Computed values

Within PBE+D3(BJ), GaB3N2P2 (P21/m) is found to have a volume of 13 Å³/atom.
zinc-blende HfC (F-43m) was studied in r²SCAN, where its volume equals 16 Å³/atom.
rhombohedral Mn₄O₃S₃ (R32, #155) ((0001) in-plane biaxial strain of +1.5%) was studied in MACE-MPA-0 (machine-learned potential), where its volume equals 15 Å³/atom.
Within SevenNet-0 (machine-learned potential), tetragonal HfO₂ is found to have a volume of 11 Å³/atom. Measurements on HfO2 (P21/c) find a volume of 11.53 Å³/atom (diffraction).
Within PET-OMat-S (machine-learned potential), hexagonal NbCoSi (P6̄2m, #189) is found to have a volume of 14 Å³/atom.
Within PET-OMat-S (machine-learned potential), monoclinic Sn₂GeSi₃N₈ (Pm, #6) ((010) in-plane biaxial strain of -3%) is found to have a volume of 12 Å³/atom.
Within PET-OMat-S (machine-learned potential), cubic SnAsF (F4̄3m, #216) (at 1.5 GPa) is found to have a volume of 20 Å³/atom.
Within PBEsol, trigonal In₄PAsSb₂ (P3m1, #156) ((0001) in-plane biaxial strain of -0.75%) is found to have a volume of 30 Å³/atom.